Simulation summary

| Crystal | Space group | System | Method | Remark | Result | lab value |
|---|---|---|---|---|---|---|
| Ni₄Sb₃Te₅ | R3 | compare: mixture | DFT-LDA | - | DFT-LDA atomic volume 20.05 A^3/atom; formation energy in the local density approximation -0.254 eV atom⁻¹ | - |
| InSnS₃(0001) surface | P3̄1m | - | r2SCAN+rVV10 | - | ionization energy 6.01 eV | - |
| rock-salt ScSe | Fm-3m | - | linear response in PBEsol | - | λ 0.92 | - |
| Sc₅Sb₄Se | Immm | - | r2SCAN+rVV10 | - | mass density 5.42 g/cm³; energy above the convex hull of competing phases 9 meV per atom; cohesion energy 4.75 eV atom⁻¹; Fermi-level density of states 0.26 per eV per atom | - |
| Sc₁₁Mg₉Rh₄ | Cmmm | - | r2SCAN meta-GGA | the magnetic order is undecided | magnetization M 0.04 μB per atom | - |
| Zn₂GeS₄ | I4̄ | wavelength: 580, thickness: 500, diameter: 5, bias: 0, gap: HSE06, bands: semilocal | HSE06, with r2SCAN's spin-orbit correction | - | calculated band gap energy Eg of the photodiode material 3.08 eV | - |
| 4H-zinc(II) sulfide | - | - | r2SCAN meta-GGA | - | average volume per atom 19.6 A^3/atom | volume = 19.81 Å³/atom (4-layer polytype, diffraction) |
| β-GaO(OH) | Pmn21 | - | AMSET without the carriers' screening of phonons (r2SCAN's bands fitted to HSE06's, with spin-orbit coupling) | - | μp at 600 K from AMSET 1 cm2/V·s; p-type PF_max (AMSET, 600 K) 3.0 μW/(cm K²); p-type Seebeck coefficient S (10¹⁹ cm⁻³, 600 K, AMSET) 570 μV K⁻¹; figure of merit zT at 600 K and optimal hole doping, using an assumed value of κl 0.17; μh (AMSET, 600 K, second-best axis) 0.0 cm2/V·s; polar optical phonon scattering rate of holes in the pure crystal at 600 K 620.2 per ps | - |
| olivine NaYGeO₄ | - | - | r2SCAN with independent particles and HSE06's gap, where absorption reaches 1 per μm | by direct transitions alone, 0.25 eV above the indirect gap | E(α = 1 μm⁻¹) 5.79 eV | - |
| Ti2NbPd | Fm-3m | - | G0W0@r2SCAN | - | G0W0 electron lifetime at 2 eV 4.6 fs; mean free path for inelastic scattering of 2 eV electrons at the G0W0 level 1.2 nm; mean free path for inelastic scattering of 5 eV electrons at the G0W0 level 0.6 nm; G0W0 hole lifetime at 2 eV 2.6 fs; inelastic scattering length of holes at 2 eV in the G0W0 approximation 1.1 nm | - |
| Ca3TeO6 | P21/c | - | G0W0@r2SCAN, before the exciton | - | calculated G₀W₀ quasiparticle gap (excitonic effects neglected) 6.41 eV | - |
| Sc₅Se₈ | C2/m | - | r2SCAN+rVV10, with independent particles | - | extinction coefficient k of the film at 193 nm 1.61; thin-film refractive index (n) at λ = 193 nm 1.47 | - |
| Zr3Al | Pm-3m | - | r2SCAN with the coupling to phonons | - | linear specific heat coefficient at the r2SCAN level 9.09 mJ/(mol K²) | - |
| Mg₂InSbN₄ | Pmn2₁ | - | r2SCAN+rVV10 | - | rigidity modulus 64 GPa; Young's modulus 165 GPa | - |
| CuAl₅Se₈ | F4̄3m | - | HSEsol | - | calculated Eg 1.70 eV | - |
| Sc₁₁Cu₄Al₉(120) surface | Cmmm | - | r2SCAN meta-GGA | - | specific surface energy 1.59 J/m2 | - |
| Mo3Si4 | I4/mmm | - | r2SCAN meta-GGA | - | formation energy per atom -0.41 eV atom⁻¹ | - |
| Sc₂HfN₃ | Immm | spin-orbit: if heavy | the bands' velocities (r2SCAN, with PBEsol's spin-orbit correction) | - | plasma frequency (r2SCAN, with any SOC correction) 5.70 eV | - |
| strontium aluminum niobate | Fm3̄m | - | DD-r2SCANH with spin-orbit coupling | - | calculated Eg 5.46 eV | - |
| X1-lutetium orthosilicate | - | - | HSE06 hybrid DFT | - | calculated Eg 6.35 eV | Lu2SiO5 (C2/c): optical gap = 6.6 eV (8 K) |
| Ba₁₂Pt₅Ag | C2/m | - | r2SCAN+rVV10 | - | formation energy per atom -0.58 eV atom⁻¹ | - |
| Fe₇Al₃ | R3̄m | - | r2SCAN+rVV10 | - | calculated Eg 0.00 eV | - |
| GeSi₂O₆ | C2 | temperature: 300 | HSE06 hybrid DFT | - | κL along c at 300 K (HSE06, phonon BTE) 6.81 W/mK | - |
| Sc₃ZrO | P4/mmm | - | r2SCAN meta-GGA | - | K0 85 GPa | - |